Q: What does r2SCAN+rVV10 give for BiBO3 [R-3c]?
A: The volume is 12.9 Å³ per atom.
When BiBO3 (P21/c) is measured, the volume is 13.07 Å³/atom (diffraction).

Task: estimate the r²SCAN result for BaBeTiO4 [P6_3].
Answer: formation energy -3.22 eV per atom